CsPd5TlTe2 in P4/mmm; DFT-r2SCAN; resistivity ρ at 300 K 39.0 μΩ·cm
B2 Hf1 Mo1 in No. 38; DFT-r2SCAN; resistivity ρ at 300 K 16.3 μΩ·cm
Ag2 Th1 in No. 191; DFT-r2SCAN; resistivity ρ at 300 K 20.6 μΩ·cm
Ca1 Cu1 F1 Sb1 in No. 129; DFT-PBEsol; resistivity ρ at 300 K 35.2 μΩ·cm
Al1 Ga2 Zr1 in No. 139; DFT-r2SCAN; resistivity ρ at 300 K 12.1 μΩ·cm
Ti2GeN in P63/mmc; DFT-r2SCAN; resistivity ρ at 300 K 19.7 μΩ·cm
Cu10 K1 Se2 in No. 123; DFT-r2SCAN; resistivity ρ at 300 K 18.5 μΩ·cm
D022 NbGa3; DFT-r2SCAN; resistivity ρ at 300 K 23.9 μΩ·cm
ThIrC in P42/mmc; DFT-r2SCAN; resistivity ρ at 300 K 19.9 μΩ·cm
La1 Sn1 in No. 63; DFT-r2SCAN; resistivity ρ at 300 K 60.8 μΩ·cm
TaSiAs in P4/nmm; DFT-r2SCAN; resistivity ρ at 300 K 42.5 μΩ·cm; vs lab value: TaSiAs (P4/nmm): resistivity = 154 μΩ cm (nanostructure, 255 nm, 300 K, four-terminal resistance)
Zr2CSe MAX phase in No. 194; DFT-PBEsol; resistivity ρ at 300 K 14.0 μΩ·cm; vs lab value: resistivity = 157 μΩ cm (211 MAX phase, hexagonal, ceramic, 98.3% dense, 293.15 K, four-probe)